DFT results

crystal	space group	system	expt.	theory	remark	result
S2 W1	-	atomically thin sheet, two layers, turned 180°, S over S	-	r2SCAN+rVV10	-	ionization potential 5.68 eV
In2IBr	C2/m	2 + 2 superlattice	-	r²SCAN	-	energy of formation -0.75 eV per atom
S2 Si1 Ta2	-	atomically thin sheet, two layers, turned 180°, S over S	-	PBE+D3(BJ)	-	density of states within about 0.2 eV of the Fermi level 0.346 states/eV per atom; binding energy of the two layers 0.383 J/m²
K1 Nb1 O3	P4mm, tetragonal	-	K1 Nb1 O3 (orthorhombic perovskite, Amm2): formation enthalpy -1336 kJ/mol, or -2.769 eV/atom (powder, 298 K, oxide melt solution calorimetry with thermochemical cycle)	PBEsol	doubtful: it includes the strain energy of another functional's geometry	energy of formation -2.71 eV per atom
CeYCu4Si2Ge2	P4mm	1 + 1 superlattice	-	PBEsol	-	volume 16.1 Å³ per atom
Ge1 Pb1 Si1 Sn1	P4̄m2, tetragonal	2 + 2 superlattice	-	SCAN	doubtful: it includes the strain energy of another functional's geometry	energy of formation 0.24 eV per atom
Ag1 Au1	P3m1, trigonal	4 + 4 superlattice	-	PBE	-	volume 18.1 Å³ per atom
C1 N2 Nb3	P6̄m2, hexagonal	-	-	PBE	-	density of states within about 0.4 eV of the Fermi level 0.381 states/eV per atom
WSe2	-	sheet, two layers, turned 180°, Se over W	-	PW91	-	ionization potential 5.03 eV
CsCl-type RbBr	-	-	RbBr (Fm-3m): volume 40.65 Å³/atom (diffraction)	PBE	-	volume 37.0 Å³ per atom
Hf2 Pd1 Si4 Zr1	Pm, monoclinic	-	-	PBEsol	-	energy of formation -0.69 eV per atom
PbZrO3	P4mm	-	-	HSE06@PBE	-	theoretical band gap 3.18 eV
CoIrNi2Cu4	Pm	1 + 1 superlattice	-	PET-OMat-S (machine-learned potential)	-	energy of formation 0.05 eV per atom
S3 Sn1 Te1 Zr1	P1, triclinic	1 + 1 superlattice	-	PBE	-	mean electron mass 0.85 electron masses
Se1 Te1 W1	-	atomically thin sheet, two layers, parallel, Te over Se	-	HSE06@PBE	doubtful	electron affinity 4.11 eV
Cs1 Lu1 S1 Se1	P2/m, monoclinic	1 + 1 superlattice	-	BLYP	-	hole mass (harmonic mean over directions) 0.491 m_e